KAgCr2O7 (Pnma): theory against experiment

Volume
- calculated, r²SCAN: 14.95 Å³/atom
- experiment: 15.38 Å³/atom (diffraction)